Task: estimate the MACE-MPA-0 (machine-learned potential) result for RbK2ScBr6 (space group R3).
Answer: lowest optical-branch frequency at the BZ center (negative for an imaginary mode) 33.22 cm^-1

Task: estimate the DFT-r2SCAN result for ScAlN$_2$ (space group P4/mmm) (+1.6% biaxial strain parallel to (001), zero out-of-plane strain).
Answer: mean NN distance 2.162 Å, smallest first-neighbour distance of nitrogen 2.162 Å and longest N–X distance (X = first-shell neighbor) 2.191 Å

Task: estimate the DFT-PBEsol result for Ca$_2$La$_2$Ag$_2$SeS$_5$ (space group Cm).
Answer: bulk modulus K 54 GPa

Q: What does DFT-HSE06 give for RbVOBr$_4$ (space group C2) (remark: doubtful)?
A: The electron effective mass m* is 3.26 m0.

Q: What does DFT-HSE06 give for KHCl$_2$ (space group I4/mcm)?
A: The calculated smallest valence-to-conduction band gap at the same k-point is 6.895 eV.

Task: estimate the HSEsol result for V$_4$ZnGeC$_2$ (space group P$\bar{6}$m2).
Answer: electronic density of states near the Fermi level (within about 0.2 eV) 0.413 states/eV per atom

Task: estimate the DFT-PBEsol result for BaSr$_2$BPO$_3$ (space group P6$_3$mc).
Answer: calculated band gap E$_g$ 2.13 eV

Q: What does DFT-PBEsol give for HgGePAs (space group I2$_1$2$_1$2$_1$)?
A: The isotropic shear modulus μ (Hill approximation) is 32.90 GPa, the Hill Young's modulus E$_H$ is 84.91 GPa, the VRH Poisson's ratio is 0.290, the polycrystalline P-wave velocity is 4.082 km/s, the polycrystalline shear wave velocity is 2.219 km/s and the θ$_D$ from elastic constants is 257.1 K.

Q: What does DFT-r2SCAN give for AuPdSn (space group P4/nmm)?
A: The atomic volume is 18.9 Å³/atom.

Q: What does DFT-r2SCAN give for Ag$_8$CuNi (space group Cmmm) (+3% biaxial strain parallel to (001), zero out-of-plane strain)?
A: The lowest optical-branch frequency at the BZ center (negative for an imaginary mode) is 51.44 cm^-1.

Q: What does DFT-PBEsol give for Pt$_5$Ni (space group Amm2)?
A: The atomic volume is 14.5 Å³/atom.

Task: estimate the r²SCAN50 result for In$_2$GaP$_2$As (space group I$\bar{4}$m2) (biaxial ε$_∥$ = -1.5%, (001) plane).
Answer: calculated smallest valence-to-conduction band gap at the same k-point 3.490 eV

Q: What does HISS+SOC give for Rb$_2$InSbI$_6$ (space group R3) (1 GPa)?
A: The calculated band gap E$_g$ is 0.36 eV.

Q: What does DFT-HSE06 give for NiB2 (space group P63/mmc)?
A: The atomic volume is 7.9 Å³/atom.

Task: estimate the DFT (LDA) result for CsBr$_2$ (space group C2/m) (remark: without LO-TO splitting).
Answer: highest Γ-point phonon frequency 229 cm^-1

In experiments on MgTiO3 (R-3), the volume is 10.25 Å³/atom (diffraction).
Q: What does DFT (LDA) give for MgTiO3 (space group Cmcm)?
A: The atomic volume is 9.3 Å³/atom.